First-principles data

Q: What does BEEF-vdW give for Ni2Pt7 (P-31m) (at p = 5 GPa)?
A: The average volume per atom is 14.7 Å3/atom.

Task: estimate the optB86b-vdW result for GaAgFr2F6 (Fm-3m).
Answer: average volume per atom 17.7 Å3/atom

Task: estimate the DFT-r2SCAN result for LiGeP (R3m).
Answer: orientationally averaged effective hole mass (harmonic average) 0.462 m₀

Task: estimate the DFT-r2SCAN result for IrRuCaAs2 (I-4m2).
Answer: average volume per atom 18.8 Å3/atom

Task: estimate the PBEsol+D3(BJ) result for Li2TeIBr5 (Cm) (uniaxial [100] strain of +2%, laterally clamped).
Answer: elastic strain energy 1.338 meV/atom and uniaxial stress σ (positive in tension) 0.860 GPa

Task: estimate the DFT-PBEsol result for Ag6SrF8 (R-3) (uniaxial strain ε = +1.5% along [1-100]).
Answer: elastic strain energy 0.151 meV/atom and uniaxial stress σ (positive in tension) 0.210 GPa

Q: What does GAM give for Ru6VW (P-6m2)?
A: The average volume per atom is 13.9 Å3/atom.

Task: estimate the DFT (LDA) result for PdRb2H2 (I4/mmm).
Answer: lowest q = 0 optical phonon frequency ν_opt (minus sign if imaginary) 53.73 cm-1

Task: estimate the DFT-r2SCAN result for Rh2Ni2Mg3In (Fmmm).
Answer: D(E) averaged from about 0.2 eV below to about 0.2 eV above EF 0.221 states/eV per atom

Q: What does DFT-PBEsol give for CuY2Ca (P4/mmm)?
A: The D(E) averaged from about 0.2 eV below to about 0.2 eV above EF is 1.273 states/eV per atom, the average Fermi velocity is 2.187 10⁵ m/s, the Hill-averaged shear modulus GH is 20.16 GPa, the Hill Young's modulus EH is 51.93 GPa, the elastic stiffness constant C11 is 78.01 GPa and the elastic stiffness constant C12 is 21.68 GPa.

Q: What does DFT-PBEsol give for PbRhNb (F-43m)?
A: The orientationally averaged effective hole mass (harmonic average) is 0.428 m₀, the Hill-averaged shear modulus GH is 55.72 GPa, the Hill Young's modulus EH is 149.9 GPa, the elastic stiffness constant C11 is 237.9 GPa and the elastic stiffness constant C12 is 123.0 GPa.

Task: estimate the SevenNet-0+D3(BJ) (machine-learned potential) result for Rb2LiRhBr6 (P-3m1) (+2% uniaxial strain along [11-20]).
Answer: elastic strain energy 0.603 meV/atom and uniaxial stress σ (positive in tension) 0.326 GPa

Task: estimate the HISS result for ScSO (Cmce).
Answer: computed minimum vertical band gap 2.532 eV

Task: estimate the PET-OMAD-S (machine-learned potential) result for In3Ag3TeSe5 (Cm).
Answer: average volume per atom 22.4 Å3/atom

Q: What does mBEEF give for Ta2MoSi6 (C222) (remark: doubtful: it includes the strain energy of another functional's geometry)?
A: The formation energy from the elements is -0.35 eV per atom.

Task: estimate the DFT-r2SCAN result for silver ferrite (I-42d).
Answer: largest on-site spin moment 3.675 Bohr magnetons

Task: estimate the BLYP result for CrCoSe2 (P-31m).
Answer: D(E) averaged from about 0.4 eV below to about 0.4 eV above EF 0.716 states/eV per atom, spin polarisation in the vicinity of the Fermi level 6.00 % and largest on-site spin moment 3.274 Bohr magnetons

Q: What does mBEEF give for half-Heusler TiPtGe (F-43m) (+0.8% biaxial strain in the (001) plane)?
A: The computed minimum vertical band gap is 1.937 eV.

Task: estimate the r2SCAN+rVV10 result for Ir2ZrSSe5 (Cm) (at p = 1.5 GPa).
Answer: average volume per atom 20.6 Å3/atom

Q: What does DFT-r2SCAN give for FeSi (Pm-3m) (+1% biaxial strain in the (111) plane)?
A: The D(E) averaged from about 0.2 eV below to about 0.2 eV above EF is 0.274 states/eV per atom, the average Fermi velocity is 1.510 10⁵ m/s, the elastic strain energy is 2.472 meV/atom and the average in-plane stress (tensile positive) is 3.858 GPa.

Q: What does DFT-r2SCAN give for Y2CN2O2 (P-3m1) (biaxially strained by -1.5% in the (0001) plane)?
A: The average volume per atom is 13.7 Å3/atom.

Task: estimate the DFT-r2SCAN result for ordered Sn0.5Ge1.5C (Cm) (at p = 2 GPa) (remark: without LO-TO splitting).
Answer: ω_max(Γ) 979 cm-1

Q: What does DFT (LDA) give for VS (Cm)?
A: The computed band-gap energy is 0.00 eV.

Task: estimate the AM05 result for Sr3LaO4 (C2/m).
Answer: computed band-gap energy 0.00 eV

Q: What does DFT-r2SCAN give for kesterite-type ZnAg2GeSe4 (remark: without LO-TO splitting)?
A: The ω_max(Γ) is 259 cm-1.

Task: estimate the PET-MAD-S 1.6 (machine-learned potential) result for Li2RbCsBrCl3 (Cm).
Answer: formation energy from the elements -2.12 eV per atom

Task: estimate the DFT-PBEsol result for Sr2ZnO2Br2 (C2/m) (on the lattice of Sr2ZnO2I2) (remark: without LO-TO splitting).
Answer: ω_max(Γ) 657 cm-1

Q: What does DFT-HSE06 give for SnWO4 (Pnna)?
A: The unit-cell parameter a is 5.654 Å, the lattice parameter b is 11.71 Å, the lattice constant c is 5.030 Å, the volumetric mass density is 7.313 g/cm³, the avg. NN distance rNN is 1.881 Å and the smallest first-neighbour distance of tin is 2.184 Å.
As measured, it has a = 5.627, b = 11.649, c = 4.997 Å (diffraction, on the paper's own axes).

Q: What does HISS+SOC give for Hf2ScN3 (P-3m1)?
A: The computed band-gap energy is 0.00 eV.

Q: What does DFT-r2SCAN give for ZrPbAg2S2Se2 (C2) (remark: doubtful)?
A: The mean high-frequency relative permittivity is 8.206 and the mean long-wavelength refractive index is 2.865.

Task: estimate the DFT-HSE06 result for AgAu4Hf (C2/m) (remark: doubtful: the cell's symmetry or starting geometry may have kept it from a lower structure).
Answer: D(E) averaged from about 0.2 eV below to about 0.2 eV above EF 0.426 states/eV per atom

Task: estimate the DFT-r2SCAN result for AlZnTa (P4/nmm).
Answer: D(E) averaged from about 0.2 eV below to about 0.2 eV above EF 0.443 states/eV per atom, Drude plasma energy ħω_p averaged over directions 5.214 eV, Drude plasma frequency for light polarized in the basal plane 5.824 eV, ħω_p,c 3.705 eV, (ρλ)_avg over directions 12.24 10⁻¹⁶ Ω m² and ρ0λ within the basal plane 9.806 10⁻¹⁶ Ω m²